Comparing methods with experiment: volume

AuPClF3 (Pnma). Calculations give 17.93 Å³/atom with r2SCAN+rVV10. Experiment gives 19.26 Å³/atom (diffraction).

C9H5BrO2 (P21). Calculations give 10.73 Å³/atom with r2SCAN+rVV10. Experiment gives 11.31 Å³/atom (193 K, diffraction).

S8O (Pca21). Calculations give 24.66 Å³/atom with MACE-MPA-0+D3(BJ) (machine-learned potential), 23.14 Å³/atom with r2SCAN+D3(BJ), 23.19 Å³/atom with r2SCAN+rVV10, 23.67 Å³/atom with r2SCAN+D4, 25.61 Å³/atom with DFT (r2SCAN) and 22.96 Å³/atom with rev-vdW-DF2. Experiment gives 23.66 Å³/atom (diffraction).

BiCuSCl2 (Cmcm). Calculations give 21.66 Å³/atom with rev-vdW-DF2, 20.23 Å³/atom with DFT (LDA), 21.15 Å³/atom with PET-OMat-S+D3(BJ) (machine-learned potential), 21.94 Å³/atom with DFT (r2SCAN), 21.45 Å³/atom with MACE-MPA-0+D3(BJ) (machine-learned potential), 22.42 Å³/atom with hybrid DFT (HSE06), 22.68 Å³/atom with DFT (PBE) and 21.05 Å³/atom with SevenNet-l3i5+D3(BJ) (machine-learned potential). In the lab it is 21.81 Å³/atom (diffraction).

pararammelsbergite (NiAs2). Calculations give 16.03 Å³/atom with DFT (r2SCAN). Experiment gives 16.03 Å³/atom (diffraction) and 15.86 Å³/atom (diffraction).

La3FeGaS7 (P63). Calculations give 22.86 Å³/atom with DFT (r2SCAN). In the lab it is 22.52 Å³/atom (173 K, diffraction).

DyCoSi2 (Cmcm). Calculations give 15.99 Å³/atom with DFT (r2SCAN). Experiment gives 15.94 Å³/atom (diffraction).

La3RuI3 (P21/m). Calculations give 38.25 Å³/atom with DFT (PBE), 36.37 Å³/atom with r2SCAN+rVV10 and 34.2 Å³/atom with HSE06+D3. Experiment gives 36.19 Å³/atom (293 K, diffraction).